Formula & Symmetry & System & Theory & Result & expt. \\
\hline
Na2RuTaO6 & P21/c & transition: Néel & r2SCAN fit to orders & Curie-Weiss temperature by the fit to orders -741 K; magnon bandwidth by the fit to orders 88 meV; magnon speed by the fit to orders 51.3 km/s & - \\
manganese(III) oxide & Pca21 & transition: Néel & r2SCAN+U fit to orders & Curie-Weiss temperature by the fit to orders 162 K & Mn2O3 (phase not stated): Curie-Weiss temperature -188 K \\
gamma-manganese sulfide & P63mc & - & r2SCAN+rVV10 fit to orders & Curie-Weiss temperature by the fit to orders -1285 K & Curie-Weiss temperature -938 K (γ) \\
silver ferrite & Pna21 & transition: Néel & r2SCAN+U fit to orders & Curie-Weiss temperature by the fit to orders -1144 K; magnon bandwidth by the fit to orders 112 meV; magnon speed by the fit to orders 35.5 km/s & AgFeO2 (P63/mmc): Curie-Weiss temperature -122 K (from the magnetic susceptibility, on a powder) \\